Computed values

Task: estimate the RPBE result for α-B6O.
Answer: bulk modulus 219 GPa
In the lab, it shows a bulk modulus of 181 GPa.

Q: What does revPBE+D3 give for YbVO4 [I41/amd]?
A: The lattice constant a is 7.089 Å and the lattice constant c is 6.275 Å.
Experiment gives YbVO4 (I41/amd) a = 7.034, c = 6.243 Å (tetragonal).

Task: estimate the AM05 result for CaSnO3 [Pnma].
Answer: bulk modulus 153 GPa
As measured, it has a bulk modulus of 162.6 GPa (single crystal, single-crystal X-ray diffraction under pressure).

Q: What does r2SCAN meta-GGA give for LiCa3OsO6 [R-3c]?
A: The formation energy is -2.52 eV per atom.